LiAuS (space group Cmcm)
functional: hybrid DFT (HSE06)
calculated least direct gap: 2.77 eV

MgHg (space group Pm-3m, No. 221)
functional: PET-MAD corrected by r2SCAN
heat of fusion per volume of the cold crystal: 0.76 kJ/cm³

TlDyTe<sub>4</sub> (space group P4/nbm, No. 125)
functional: DFT (r2SCAN)
formation energy: -0.82 eV per atom

CsMn<sub>2</sub>AsS (space group Cmmm, No. 65)
functional: r2SCAN+rVV10
formation energy: -0.98 eV per atom

CeNi<sub>2</sub>Si<sub>2</sub> (space group I4/mmm, No. 139)
functional: DFT (PBE)
net magnetic moment: 0.00 μB per atom

NaBaP (space group P-62m)
functional: hybrid DFT (HSE06)
net magnetic moment: 0.00 μB per atom

NiFeO(PO<sub>4</sub>) (space group C2/c, No. 15), transition: Néel
functional: PBE force theorem, Monte Carlo
Néel temperature by the force theorem: 442 K

Cu<sub>2</sub>InGaSe<sub>4</sub> (space group I-4, No. 82)
functional: HSEsol
calculated band gap: 1.12 eV

RbScVF6 (space group Imma)
functional: r2SCAN+rVV10
largest atomic moment: 2.19 μB
magnetisation: 0.00 T
lead of parallel spins over the best other order: -3 meV per magnetic atom

CdNiF4 (space group P2/c)
functional: r2SCAN+U
calculated band gap: 3.81 eV

Cs3TlSn4 (space group R3m)
functional: DFT (PBE)
calculated least direct gap: 1.11 eV

scandium aluminate perovskite (space group Pnma, No. 62)
functional: r2SCANh
volume: 9.2 Å³ per atom
experimental value: volume 9.30 Å³/atom (293 K, diffraction)

Si<sub>2</sub>O<sub>3</sub>ClF (space group Pmn2<sub>1</sub>, No. 31)
functional: r2SCAN+rVV10
net magnetic moment: 0.00 μB per atom

α-sodium thiophosphate
functional: hybrid DFT (HSE06)
calculated least direct gap: 3.38 eV
experimental value: band gap 4.05 eV (powder, UV-vis diffuse reflectance)

TaFeBi (space group F-43m, No. 216), spin polarisation off
functional: r2SCAN+rVV10
formation energy: 0.24 eV per atom

NdMnNi<sub>3</sub>B (space group P6/mmm, No. 191)
functional: DFT (r2SCAN)
remark: 4f moments left out; the magnetic order is undecided
net magnetic moment: 0.71 μB per atom